Simulation summary

Y4Se3O4 (Amm2)
functional: HSE06
remark: doubtful: the k-mesh, or the interpolation on it, may be too coarse
calculated Eg^dir: 1.936 eV

K2ZrTeO6 (Fm-3m, No. 225)
functional: HSE06
calculated Eg^dir: 4.142 eV

Sn3GeSe4 (Cm, No. 8)
functional: LC-ωPBE
calculated Eg^dir: 5.307 eV

ZrSe2I2 (C2/m, No. 12), -1% isotropic strain within the (001) plane
functional: GW (G₀W₀@r2SCAN)
calculated Eg^dir: 2.325 eV

potassium sodium hafnium telluride (K2Na2HfTe4) (C222, No. 21)
functional: evGW0@r2SCAN
calculated Eg^dir: 3.797 eV

tin cadmium sulfide (SnCdS2) (C2, No. 5)
functional: HSE06
calculated Eg^dir: 1.722 eV
mh* (harmonic average over directions): 0.373 m_0

CdAlNO (Pmc2_1, No. 26), in the ZnAlNO lattice
functional: PBEsol
calculated Eg^dir: 1.940 eV

BaSrSe2O6 (R-3, No. 148), +0.5% uniaxial deformation along [1-100]
functional: r2SCANh
calculated Eg^dir: 5.781 eV

gurimite (barium orthovanadate), -1.5% uniaxial deformation along [1-100]
functional: LDA
calculated Eg^dir: 3.897 eV
lab value: unstrained Ba3V2O8 (rhombohedral, R-3m): optical gap = 4.0 eV (fundamental absorption boundary, optical absorption)

magnesium cadmium oxide (Mg2CdO3) (Pmmm, No. 47), in the Mg2ZnO3 lattice
functional: HSE06
calculated Eg^dir: 4.063 eV

aluminum telluride (Cc, No. 9), under 0.5 GPa pressure
functional: PBEsol+D3
calculated Eg^dir: 1.522 eV
lab value: Al2Te3 (hexagonal, P63mc) at ambient pressure: band gap = 2.2 eV

Cs2NaAsF6 (Fm-3m)
functional: GLLB-SC
calculated Eg^dir: 7.417 eV

Cd5S4Se (I-4, No. 82)
functional: DSH
calculated Eg^dir: 2.444 eV

Ga4BAs3Sb2 (Cm)
functional: HSE06
calculated Eg^dir: 1.122 eV
mh* (harmonic average over directions): 0.140 m_0

BiSbSe2Te (P2_1/m, No. 11)
functional: HSE06+D3(BJ)
calculated Eg^dir: 0.754 eV
mh* (harmonic average over directions): 0.157 m_0
modulus of rigidity (Hill average): 26.52 GPa
polycrystalline Young's modulus (Hill): 65.48 GPa
polycrystalline Poisson's ratio ν (Hill average): 0.234
lab value: BiSbSe2Te (tetradymite solid solution, R-3m): band gap = 0.3 eV (77 K, scanning tunneling spectroscopy)

lead telluride (P6_3/mmc, No. 194)
functional: r2SCAN+rVV10
calculated Eg^dir: 1.336 eV
lab value: PbTe (rocksalt, Fm-3m): smallest direct gap = 0.32 eV (300 K)